DFT results

## silver
DFT-PBE results
Voigt-Reuss-Hill Poisson ratio ν_VRH: 0.359
longitudinal wave speed cL in a polycrystal: 3.608 km s⁻¹
polycrystalline transverse sound velocity: 1.690 km s⁻¹
elastic Debye temperature θD: 217.0 K
observed: Poisson's ratio 0.367 (isotropic), longitudinal speed of sound 3.65 km/s (isotropic), transverse speed of sound 1590 m/s, or 1.59 km/s (from measured elastic properties), Debye temperature 215 K (fcc, 298 K)

## silver hexafluorosilicate (No. 225)
DFT-PBEsol results
Voigt-Reuss-Hill Poisson ratio ν_VRH: 0.410
longitudinal wave speed cL in a polycrystal: 3.241 km s⁻¹
polycrystalline transverse sound velocity: 1.268 km s⁻¹
elastic Debye temperature θD: 185.2 K

## rocksalt scandium nitride (No. 225)
DFT-r2SCAN results
Voigt-Reuss-Hill Poisson ratio ν_VRH: 0.187
longitudinal wave speed cL in a polycrystal: 10.11 km s⁻¹
polycrystalline transverse sound velocity: 6.276 km s⁻¹
elastic Debye temperature θD: 915.9 K
observed: Debye temperature 721 K

## half-Heusler HfPdSn (No. 216)
optB88-vdW results
Voigt-Reuss-Hill Poisson ratio ν_VRH: 0.302
longitudinal wave speed cL in a polycrystal: 4.331 km s⁻¹
polycrystalline transverse sound velocity: 2.305 km s⁻¹
elastic Debye temperature θD: 274.9 K

## ThNi2 (Fd-3m)
DFT-r2SCAN results
Voigt-Reuss-Hill Poisson ratio ν_VRH: 0.357
longitudinal wave speed cL in a polycrystal: 4.057 km s⁻¹
polycrystalline transverse sound velocity: 1.911 km s⁻¹
elastic Debye temperature θD: 253.8 K

## WO3 (Pm-3m)
DFT-PBEsol results
Voigt-Reuss-Hill Poisson ratio ν_VRH: 0.276
longitudinal wave speed cL in a polycrystal: 7.806 km s⁻¹
polycrystalline transverse sound velocity: 4.341 km s⁻¹
elastic Debye temperature θD: 600.1 K
observed: WO3 (phase not stated): Debye temperature 380 K (1 to 55 K, calorimetric, heat capacity)

## CaTiO3 (Pm-3m), on the lattice of PbTiO3
DFT-PBE results
Voigt-Reuss-Hill Poisson ratio ν_VRH: 0.229
longitudinal wave speed cL in a polycrystal: 8.297 km s⁻¹
polycrystalline transverse sound velocity: 4.921 km s⁻¹
elastic Debye temperature θD: 699.1 K
observed: CaTiO3 (perovskite, Pnma): longitudinal speed of sound 8.84 km/s (isotropic aggregate), transverse speed of sound 5.07 km/s (isotropic aggregate value); unstrained CaTiO3 (perovskite, Pnma): Poisson's ratio 0.25, Debye temperature 750 K (from elastic constants, from room-temperature mean sound velocity)

## hexagonal close-packed nickel
DFT-PBEsol results
Voigt-Reuss-Hill Poisson ratio ν_VRH: 0.330
longitudinal wave speed cL in a polycrystal: 6.035 km s⁻¹
polycrystalline transverse sound velocity: 3.039 km s⁻¹
elastic Debye temperature θD: 464.8 K
observed: Ni (Fm-3m): Poisson's ratio 0.3 (annealed), longitudinal speed of sound 6.04 km/s (polycrystal, 295 K), transverse speed of sound 2990 m/s, or 2.99 km/s, Debye temperature 441 K

## α-cesium lead iodide (No. 221)
DFT-PBEsol results
Voigt-Reuss-Hill Poisson ratio ν_VRH: 0.313
longitudinal wave speed cL in a polycrystal: 2.365 km s⁻¹
polycrystalline transverse sound velocity: 1.234 km s⁻¹
elastic Debye temperature θD: 112.2 K

## galena (PbS) (Fm-3m)
DFT-PBEsol results
Voigt-Reuss-Hill Poisson ratio ν_VRH: 0.268
longitudinal wave speed cL in a polycrystal: 3.678 km s⁻¹
polycrystalline transverse sound velocity: 2.072 km s⁻¹
elastic Debye temperature θD: 232.5 K
observed: Poisson's ratio 0.28 (300 K, ultrasonic pulse-echo), longitudinal speed of sound 3.77 km/s (galena), transverse speed of sound 1900 m/s (300 K, ultrasonic pulse-echo), Debye temperature 227 K (200 K, calorimetric)

## HInO2 (Pa-3)
DFT-PBEsol results
Voigt-Reuss-Hill Poisson ratio ν_VRH: 0.304
longitudinal wave speed cL in a polycrystal: 6.422 km s⁻¹
polycrystalline transverse sound velocity: 3.408 km s⁻¹
elastic Debye temperature θD: 537.0 K

## Li3NbS4 (No. 215)
BLYP results
Voigt-Reuss-Hill Poisson ratio ν_VRH: 0.244
longitudinal wave speed cL in a polycrystal: 3.335 km s⁻¹
polycrystalline transverse sound velocity: 1.940 km s⁻¹
elastic Debye temperature θD: 204.7 K